With r2SCAN meta-GGA, we obtain for ScS (P-6m2) an average volume per atom of 18.2 Å3/atom. Experimentally, ScS (Fm-3m) has a volume of 17.23 Å³/atom (diffraction).
With derived from perturbation theory for the dielectric response (r²SCAN), we obtain for Bi3Te2Cl10 (P-1) a largest principal refractive index of 2.23 and a mean Born effective charge Z* of bismuth of 4.53 e.
Calculations on Zn3Te2I2 (Pmc2_1) with r²SCAN+D4 yield a ΔHf of -0.61 eV per atom.
With PBEsol, harmonic, we obtain for ScSb (P63/mmc) (element: Sc) a lowest non-acoustic phonon frequency at Γ using the PBEsol functional (negative values denote imaginary modes) of 75 cm⁻¹, a highest Γ-point phonon frequency without LO-TO splitting (PBEsol) of 260 cm⁻¹, a lowest phonon frequency at cell-doubling q-points (PBEsol, negative if imaginary) of 40 cm⁻¹, a PBEsol minimum phonon frequency ω_min (negative if imaginary, otherwise set to 0) of 0 cm⁻¹, a maximum phonon frequency (PBEsol) of 260 cm⁻¹ and a PBEsol mean phonon frequency ⟨ω⟩ of 153 cm⁻¹.